* Zn₂HfSnO₆ (R3): MACE-MPA-0 (machine-learned potential) volume 11.9 Å³/atom
* ScB₅As₆ (Amm2): rev-vdW-DF2 volume 16.1 Å³/atom
* La6AlSn (P4/mmm): DFT (PBEsol) volume 29.7 Å³/atom
* Ni₄Ga₂AlB₂ (P4/mmm): DFT (PBE) volume 10.8 Å³/atom
* wurtzite BN, biaxial ε_∥ = -0.8%, (10-10) plane: DFT (PBEsol) volume 5.8 Å³/atom [observed: unstrained BN (F-43m): volume 5.91 Å³/atom (diffraction)]
* hexagonal FeGe (P6/mmm): DFT (PBEsol) volume 13.8 Å³/atom [observed: FeGe (P213): volume 12.89 Å³/atom (diffraction)]
* FeIrMn2 (Fm-3m): SevenNet-0 (machine-learned potential) volume 13.0 Å³/atom
* Al₅P₂As₃ (R3m), biaxial ε_∥ = +1%, (0001) plane: PBE+D3(BJ) volume 22.1 Å³/atom
* ZnTiO₃ (C2/m): MACE-MPA-0 (machine-learned potential) volume 12.0 Å³/atom
* ZnGeO2 (P4/nmm): vdW-DF-cx volume 12.9 Å³/atom
* SnSeTe (P-3m1): r²SCAN+D3(BJ) volume 28.9 Å³/atom
* Ti₂ZrMoC₄ (C2/m), biaxial ε_∥ = +2.25%, (001) plane: PET-OMat-S (machine-learned potential) volume 11.2 Å³/atom
* CoRuAl2 (P4/mmm): DFT (PBE) volume 12.7 Å³/atom
* LaBiAl2O6 (P42/mcm): DFT (PBEsol) volume 10.7 Å³/atom
* TiCu (P3m1): DFT (PBEsol) volume 13.9 Å³/atom [observed: TiCu (P4/mmm): volume 14.08 Å³/atom (diffraction)]
* Cd2SSe (P4/mmm): rev-vdW-DF2 volume 21.8 Å³/atom
* Fe₃CoNi₈ (Pmmm), biaxial ε_∥ = -2.25%, (100) plane: DFT (PBEsol) volume 10.4 Å³/atom
* α-Ti (P63/mmc): spline MEAM (force field) volume 17.4 Å³/atom [observed: volume 17.66 Å³/atom (diffraction)]
* wurtzite InN (P63mc): r2SCAN meta-GGA volume 15.6 Å³/atom [observed: volume 15.39 Å³/atom (diffraction)]
* InGaTe₃ (P6₃/mmc): DFT (PBEsol) volume 31.3 Å³/atom
* ZrSn₃O₈ (P2): DFT (PBE) volume 12.5 Å³/atom
* Cs₂Al₂Br₃Cl₃ (Fmm2): DFT (PBEsol) volume 30.2 Å³/atom
* Hf2TiVN4 (P2/m): MACE-MPA-0 (machine-learned potential) volume 10.5 Å³/atom
* LaYPt₄Si₄ (Cmmm), uniaxial strain ∥ [100]: -1%: r2SCAN meta-GGA volume 18.2 Å³/atom
* BaGd₂Se₄ (Pnma): PBE+U volume 30.1 Å³/atom
* cinnabar-type HgSe: SCAN volume 28.0 Å³/atom [observed: HgSe (F-43m): volume 27.98 Å³/atom (diffraction)]
* InGa₂AlO₆ (R3), uniaxial strain ∥ [11-20]: -1%: MACE-MPA-0+D3(BJ) (machine-learned potential) volume 10.1 Å³/atom
* AgMg3 (P63/mmc): MACE-MPA-0 (machine-learned potential) volume 20.3 Å³/atom
* Ba6Ti5MnO18 (P3m1): PBE+U volume 13.5 Å³/atom
* Pt₃PdSi₂ (Amm2), biaxial ε_∥ = +1%, (010) plane: DFT (PBEsol) volume 14.4 Å³/atom
* CsCl-type CsI (Pm-3m): MS2 volume 49.1 Å³/atom [observed: volume 47.62 Å³/atom (diffraction)]
* Ti3CN2 (P-3m1), +0.5% biaxial strain in the (11-20) plane: DFT (PBE) volume 9.8 Å³/atom